Relaxed structures from a DFT study of C on Be's site in BeO (P63mc); C relaxed off the site, like an interstitial beside a vacancy

They can include metastable forms, forms that only their symmetry keeps from distorting, and reference structures, such as a clean host or a free molecule. Many lattices were held, and may come from another functional.

A supercell with the defect (35 Be, 1 C and 36 O atoms, charge -2), relaxed in r2SCAN:
72
Lattice="8.0785 0 0 4.0393 6.9962 0 0 0 8.7474" pbc="T T T"
Be 6.494 3.939 0.144
O 7.578 2.811 0.24
O 9.448 3.884 1.634
O 2.702 1.554 1.652
O 5.39 1.569 1.657
O 4.014 3.897 1.658
O 5.379 6.243 1.655
O 8.076 6.214 1.653
O 10.758 6.21 1.65
Be 8.021 3.019 1.824
O 6.579 3.991 1.783
O 8.086 1.472 1.997
Be 1.337 0.784 2.214
Be 4.046 0.786 2.171
Be 6.741 0.771 2.207
Be 2.672 3.099 2.182
Be 5.337 3.114 2.236
Be 9.417 5.426 2.173
Be 4.03 5.466 2.175
Be 6.7 5.49 2.232
O 4.04 0.771 3.836
O 2.697 3.102 3.821
O 4.041 5.447 3.832
O 9.416 5.441 3.819
O 1.404 0.746 3.885
O 6.669 0.742 3.876
O 5.356 3.098 3.86
O 8.066 3.135 3.913
O 6.732 5.466 3.867
Be 8.077 1.547 4.267
Be 6.743 3.88 4.346
Be 9.41 3.875 4.333
Be 2.704 1.544 4.384
Be 5.378 1.54 4.394
Be 4.032 3.889 4.372
Be 5.397 6.221 4.405
Be 8.085 6.215 4.381
Be 10.761 6.209 4.379
O 8.082 1.481 5.937
O 9.484 3.899 5.949
O 2.72 1.561 6.014
O 5.372 1.561 6.021
O 4.05 3.897 6.004
O 6.708 3.889 5.992
O 5.398 6.192 6.035
O 8.089 6.206 6.035
O 10.781 6.186 6.005
Be 8.079 3.044 6.375
Be 2.712 3.112 6.54
Be 1.34 0.783 6.585
Be 4.047 0.776 6.589
Be 6.742 0.767 6.585
Be 5.386 3.113 6.55
Be 4.044 5.449 6.562
Be 6.734 5.413 6.576
Be 9.444 5.418 6.556
C 8.391 3.071 8.032
O 6.593 0.685 8.124
O 1.471 0.751 8.147
O 4.047 0.757 8.223
O 2.838 3.107 8.184
O 5.325 3.135 8.187
O 6.74 5.397 8.233
O 9.452 5.427 8.202
O 4.053 5.463 8.213
Be 2.694 1.534 8.723
Be 5.45 1.536 8.723
Be 4.059 3.907 8.743
Be 9.654 3.901 8.726
Be 8.099 6.195 8.74
Be 5.371 6.313 8.738
Be 10.784 6.281 8.725

A supercell with the defect (95 Be, 1 C and 96 O atoms, charge -2), relaxed in r2SCAN:
192
Lattice="10.7714 0 0 5.3857 9.3283 0 0 0 13.1211" pbc="T T T"
Be 4.11 3.896 0.003
Be 6.689 3.892 0.002
Be 8.07 6.244 0.008
Be 10.784 6.179 0.007
Be 5.392 6.259 -0.001
Be 9.156 3.926 0.15
O 10.269 2.828 0.229
O 12.152 3.89 1.638
O 2.703 1.556 1.658
O 5.385 1.56 1.659
O 8.073 1.57 1.668
O 4.044 3.895 1.662
O 6.688 3.899 1.666
O 5.379 6.233 1.657
O 10.764 6.21 1.661
O 13.461 6.215 1.657
O 8.056 6.253 1.663
O 12.115 8.549 1.653
O 14.797 8.543 1.659
O 6.735 8.556 1.656
O 9.428 8.551 1.656
Be 10.717 3.021 1.809
O 9.257 3.993 1.788
O 10.778 1.481 2.006
Be 1.338 0.78 2.212
Be 4.035 0.783 2.18
Be 6.74 0.784 2.178
Be 9.438 0.776 2.21
Be 2.68 3.097 2.194
Be 5.37 3.111 2.195
Be 4.037 5.448 2.184
Be 12.109 5.416 2.188
Be 6.719 5.455 2.189
Be 9.391 5.481 2.245
Be 5.382 7.802 2.177
Be 8.062 7.795 2.182
Be 10.773 7.772 2.18
Be 13.468 7.774 2.179
Be 8.028 3.111 2.25
O 4.049 0.775 3.844
O 6.718 0.772 3.844
O 2.693 3.107 3.849
O 4.038 5.444 3.841
O 6.727 5.446 3.848
O 12.115 5.445 3.844
O 5.384 7.779 3.846
O 8.08 7.774 3.848
O 10.771 7.774 3.841
O 13.455 7.764 3.843
O 9.369 0.75 3.904
O 1.398 0.751 3.906
O 5.377 3.109 3.85
O 8.046 3.101 3.887
O 10.758 3.146 3.942
O 9.415 5.475 3.883
Be 10.767 1.576 4.266
Be 2.698 1.549 4.384
Be 8.065 1.544 4.396
Be 5.383 1.55 4.372
Be 4.028 3.886 4.37
Be 6.721 3.889 4.388
Be 9.436 3.882 4.372
Be 12.085 3.874 4.366
Be 5.381 6.228 4.37
Be 8.073 6.229 4.388
Be 10.771 6.22 4.38
Be 13.456 6.215 4.367
Be 12.115 8.549 4.368
Be 14.8 8.55 4.383
Be 6.736 8.554 4.387
Be 9.423 8.551 4.37
O 10.77 1.542 6.029
O 2.707 1.555 6.034
O 5.385 1.553 6.029
O 8.063 1.553 6.043
O 4.044 3.89 6.022
O 6.72 3.893 6.036
O 9.407 3.895 6.047
O 12.13 3.893 6.04
O 5.384 6.217 6.026
O 8.071 6.222 6.038
O 10.773 6.222 6.031
O 13.465 6.218 6.022
O 6.734 8.535 6.039
O 9.426 8.548 6.029
O 12.115 8.548 6.027
O 14.807 8.533 6.035
Be 1.341 0.778 6.539
Be 9.43 0.776 6.542
Be 10.77 3.097 6.527
Be 4.041 0.776 6.564
Be 6.73 0.774 6.567
Be 2.698 3.109 6.551
Be 5.384 3.108 6.56
Be 8.074 3.11 6.559
Be 4.04 5.443 6.555
Be 6.729 5.445 6.565
Be 9.423 5.44 6.56
Be 12.121 5.44 6.554
Be 5.386 7.772 6.563
Be 8.078 7.773 6.569
Be 10.772 7.771 6.565
Be 13.464 7.77 6.561
O 1.363 0.766 8.187
O 4.05 0.769 8.21
O 6.727 0.768 8.212
O 9.414 0.765 8.188
O 2.714 3.105 8.186
O 5.391 3.105 8.205
O 8.07 3.107 8.2
O 10.775 3.105 8.19
O 4.045 5.444 8.203
O 6.735 5.444 8.213
O 9.428 5.446 8.207
O 12.122 5.453 8.194
O 5.39 7.769 8.206
O 8.088 7.768 8.216
O 10.774 7.769 8.217
O 13.46 7.769 8.206
Be 8.08 1.549 8.744
Be 10.773 1.525 8.708
Be 2.697 1.551 8.739
Be 4.047 3.887 8.739
Be 6.734 3.886 8.745
Be 9.421 3.881 8.718
Be 12.138 3.888 8.703
Be 10.775 6.211 8.75
Be 13.468 6.219 8.746
Be 14.811 8.547 8.745
Be 6.737 8.551 8.75
Be 5.389 1.549 8.753
Be 5.39 6.223 8.751
Be 8.085 6.217 8.756
Be 9.429 8.547 8.757
Be 12.12 8.546 8.756
O 10.772 1.495 10.31
O 9.407 3.882 10.348
O 12.174 3.9 10.303
O 2.715 1.562 10.367
O 5.39 1.555 10.394
O 8.063 1.563 10.371
O 4.067 3.898 10.375
O 6.729 3.896 10.383
O 5.396 6.22 10.395
O 8.088 6.209 10.404
O 10.775 6.201 10.402
O 13.476 6.215 10.387
O 6.743 8.533 10.38
O 9.433 8.544 10.4
O 12.119 8.543 10.401
O 14.811 8.523 10.368
Be 10.782 3.051 10.765
Be 4.041 0.778 10.943
Be 6.743 0.778 10.949
Be 2.723 3.108 10.911
Be 5.396 3.11 10.928
Be 8.074 3.104 10.924
Be 4.053 5.446 10.931
Be 6.736 5.445 10.937
Be 9.431 5.405 10.94
Be 12.136 5.417 10.918
Be 5.39 7.789 10.934
Be 8.078 7.775 10.946
Be 10.776 7.76 10.945
Be 13.478 7.772 10.944
Be 1.348 0.783 10.963
Be 9.425 0.766 10.967
C 11.101 3.079 12.411
O 9.258 0.676 12.498
O 1.481 0.75 12.518
O 4.08 0.761 12.585
O 6.701 0.767 12.589
O 2.876 3.109 12.555
O 5.406 3.111 12.578
O 7.973 3.129 12.562
O 9.414 5.403 12.605
O 4.066 5.455 12.585
O 6.728 5.456 12.592
O 12.161 5.453 12.57
O 10.772 7.743 12.59
O 13.452 7.742 12.585
O 5.392 7.791 12.578
O 8.094 7.759 12.585
Be 2.69 1.543 13.1
Be 5.393 1.545 13.118
Be 8.127 1.538 13.107
Be 12.374 3.899 13.109
Be 13.48 6.232 13.119
Be 9.428 8.546 13.115
Be 12.124 8.545 13.111
Be 6.719 8.637 13.107
Be 14.809 8.604 13.103

A supercell with the defect (35 Be, 1 C and 36 O atoms, charge -2), relaxed in HSE06 with r2SCAN's correction to the forces for the k-mesh:
72
Lattice="8.0527 0 0 4.0263 6.9738 0 0 0 8.7199" pbc="T T T"
Be 6.473 3.926 0.147
O 7.557 2.803 0.24
O 2.694 1.549 1.647
O 9.418 3.872 1.628
O 5.362 6.223 1.649
O 8.05 6.194 1.649
O 10.724 6.19 1.644
O 5.371 1.563 1.652
O 4.001 3.885 1.652
Be 7.993 3.014 1.827
O 6.558 3.978 1.777
O 8.06 1.468 1.997
Be 1.335 0.78 2.209
Be 4.032 0.783 2.165
Be 6.716 0.767 2.203
Be 2.664 3.089 2.175
Be 5.318 3.102 2.228
Be 4.017 5.449 2.168
Be 9.388 5.409 2.166
Be 6.678 5.475 2.225
O 4.026 0.768 3.823
O 2.688 3.092 3.809
O 5.338 3.088 3.849
O 4.028 5.43 3.819
O 9.386 5.424 3.807
O 1.401 0.743 3.871
O 6.646 0.739 3.863
O 8.04 3.127 3.895
O 6.71 5.448 3.855
Be 8.051 1.541 4.246
Be 6.719 3.869 4.333
Be 9.38 3.864 4.319
Be 2.696 1.541 4.37
Be 5.359 1.536 4.38
Be 4.018 3.877 4.359
Be 5.379 6.2 4.391
Be 8.059 6.195 4.368
Be 10.726 6.188 4.365
O 8.056 1.477 5.913
O 9.451 3.885 5.931
O 2.711 1.555 5.995
O 5.354 1.555 6.001
O 4.037 3.884 5.986
O 6.687 3.876 5.973
O 5.381 6.172 6.016
O 8.063 6.186 6.017
O 10.746 6.166 5.985
Be 8.054 3.035 6.349
Be 2.702 3.102 6.521
Be 5.369 3.103 6.53
Be 4.031 5.431 6.543
Be 9.414 5.401 6.536
Be 1.337 0.78 6.561
Be 4.034 0.773 6.568
Be 6.72 0.764 6.559
Be 6.713 5.396 6.556
C 8.363 3.061 8.01
O 1.466 0.748 8.12
O 6.573 0.684 8.097
O 4.035 0.755 8.198
O 2.829 3.097 8.159
O 5.309 3.123 8.162
O 4.041 5.445 8.187
O 6.719 5.38 8.207
O 9.423 5.411 8.177
Be 2.686 1.53 8.696
Be 5.43 1.531 8.695
Be 4.048 3.896 8.717
Be 9.627 3.893 8.703
Be 8.073 6.176 8.713
Be 5.359 6.29 8.709
Be 10.749 6.259 8.697

A supercell with the defect (35 Be, 1 C and 36 O atoms, charge -2), relaxed in PBEsol with r2SCAN's correction to the forces for the k-mesh:
72
Lattice="8.0834 0 0 4.0417 7.0004 0 0 0 8.7516" pbc="T T T"
Be 6.51 3.937 0.145
O 7.588 2.792 0.27
O 9.456 3.888 1.639
O 10.764 6.212 1.648
O 2.705 1.556 1.651
O 5.393 1.57 1.656
O 4.018 3.9 1.657
O 5.384 6.247 1.651
O 8.082 6.219 1.654
O 6.583 3.997 1.784
Be 8.026 3.031 1.885
O 8.091 1.464 2.013
Be 1.347 0.78 2.215
Be 4.048 0.787 2.171
Be 6.737 0.766 2.208
Be 2.676 3.103 2.183
Be 5.338 3.115 2.234
Be 9.424 5.43 2.174
Be 4.034 5.47 2.175
Be 6.705 5.5 2.232
O 4.042 0.773 3.836
O 2.698 3.105 3.824
O 9.421 5.445 3.822
O 4.044 5.452 3.832
O 1.411 0.745 3.883
O 6.666 0.739 3.875
O 5.358 3.1 3.861
O 8.069 3.143 3.877
O 6.736 5.471 3.868
Be 8.082 1.544 4.244
Be 6.743 3.886 4.343
Be 9.416 3.879 4.332
Be 2.708 1.548 4.387
Be 5.378 1.542 4.395
Be 4.033 3.893 4.374
Be 5.399 6.224 4.407
Be 8.09 6.22 4.385
Be 10.767 6.21 4.381
O 8.086 1.485 5.92
O 2.722 1.562 6.017
O 5.375 1.562 6.022
O 4.051 3.9 6.008
O 6.715 3.891 5.987
O 9.478 3.895 5.953
O 5.401 6.197 6.038
O 8.093 6.212 6.039
O 10.786 6.188 6.007
Be 8.079 3.043 6.386
Be 2.708 3.114 6.547
Be 1.339 0.788 6.58
Be 4.049 0.777 6.594
Be 6.746 0.769 6.579
Be 5.39 3.115 6.552
Be 6.74 5.417 6.579
Be 9.446 5.42 6.561
Be 4.045 5.452 6.566
O 6.603 0.687 8.125
O 1.464 0.759 8.149
C 8.39 3.055 8.054
O 4.051 0.761 8.23
O 2.841 3.11 8.187
O 5.335 3.135 8.188
O 6.745 5.403 8.235
O 9.457 5.429 8.207
O 4.057 5.466 8.217
Be 2.694 1.542 8.727
Be 5.457 1.542 8.727
Be 4.067 3.913 8.749
Be 9.658 3.903 8.739
Be 8.105 6.201 8.744
Be 5.379 6.314 8.739
Be 10.791 6.28 8.728
